{"formula": "Cu2HgSiS4", "sg": "I-42m", "case": "(100) surface, 8.1 Å film", "xc": "HSEsol+SOC", "calculated bandgap [eV]": 0.00}
{"formula": "TiPtS4 (titanium platinum sulfide)", "sg": "I41md, #109", "xc": "PBEsol", "calculated bandgap [eV]": 0.00}
{"formula": "ordered Cd0.2Hg0.8S0.4Se0.6", "sg": "I-4m2, #119", "case": "(100) facet, 6.4 Å slab", "xc": "HSE06", "calculated bandgap [eV]": 1.48}
{"formula": "Cs2NaMnH6 (cesium sodium manganese hydride)", "sg": "P-3m1, #164", "case": "(11-20) facet, 9.3 Å slab", "xc": "HSE06", "calculated bandgap [eV]": 1.50}
{"formula": "Fr2Na3I5 (francium sodium iodide)", "sg": "C2/m, #12", "xc": "HSE03", "calculated bandgap [eV]": 4.20}
{"formula": "ordered Al0.75In0.25O", "sg": "Amm2, #38", "xc": "B3PW91", "calculated bandgap [eV]": 3.54}
{"formula": "SrMn2F6 (strontium manganese fluoride)", "sg": "C2/m, #12", "case": "(010) facet, 8.1 Å slab", "xc": "PBEsol+DMFT", "remark": "not the ground state", "calculated bandgap [eV]": 6.33}
{"formula": "LaTl5Te4", "sg": "C2/m", "case": "(010) surface, 9.2 Å film", "xc": "HSE06", "calculated bandgap [eV]": 1.66}
{"formula": "MnPdO4 (manganese palladium oxide)", "sg": "C2/m, #12", "xc": "HISS", "remark": "not the ground state", "calculated bandgap [eV]": 3.39}
{"formula": "DyVO4 (dysprosium vanadium oxide)", "sg": "I41/amd, #141", "xc": "r2SCAN+SOC", "calculated bandgap [eV]": 0.28, "measured": "optical gap 3.72 eV (roughly, at an unstated temperature, by diffuse reflectance, on a polycrystal)"}
{"formula": "Ni2HfSi", "sg": "Pmma", "case": "(001) surface, 12.1 Å film", "xc": "PBEsol", "calculated bandgap [eV]": 0.00}
{"formula": "Ti5Ni7", "sg": "P-3m1", "xc": "HISS", "calculated bandgap [eV]": 0.00}